DFT results

| Compound | Space group | Case | experiment | Theory | Result |
|---|---|---|---|---|---|
| AuCa | Cmcm, orthorhombic | - | - | DFT (r2SCAN) | density 7.81 g/cm³; energy above competing phases -43 meV/atom; cohesive energy 3.60 eV/atom; states at Fermi level 0.63 per eV per atom |
| PbNiF6 | R-3 | - | - | DFT-PBE | calculated least direct gap 1.16 eV |
| Pd2Se3S | P21 | start: HSE06 | - | GW (G0W0 from HSE06) | calculated band gap 0.8 eV |
| Na2SeO4 | I-42d | - | Na2SeO4 (Fddd): volume 13.94 Å³/atom (diffraction) | DFT-PBE | volume 16 Å³ per atom |
| hexagonal Na3Sb | P63/mmc | - | band gap 1.1 eV (α) | hybrid DFT (HSE06) | calculated least direct gap 1.00 eV |
| Br2Gd2S | R-3m, rhombohedral | - | - | r2SCAN+rVV10 | largest atomic moment 7.18 μB; magnetisation 0.00 T; lead of parallel spins over the best other order -121 meV per magnetic atom |
| CuLuS2 | P3m1, trigonal | - | - | r2SCANh | calculated least direct gap 3.05 eV; density 6.43 g/cm³; energy above competing phases -17 meV/atom |
| LaPtZn2 | Cmcm, orthorhombic | - | - | DFT (r2SCAN) | formation energy -0.8 eV per atom |
| Fe2KO3 | Cm, monoclinic | - | - | r2SCAN+U | density 4.61 g/cm³ |
| FFeH2O2 | C222_1, orthorhombic | - | - | DFT (r2SCAN) | formation energy -1.5 eV per atom |
| In5Li5Pd6 | P-1, triclinic | - | - | r2SCAN+rVV10 | density 8.00 g/cm³; cohesive energy 3.52 eV/atom; states at Fermi level 0.307 per eV per atom |
| I4Li2Mg | I-4, tetragonal | start: r²SCAN | - | G0W0 from r2SCAN | least direct gap by G0W0 from r2SCAN 6.30 eV; excess of the least direct gap over the band gap by G0W0 from r2SCAN 0.00 eV |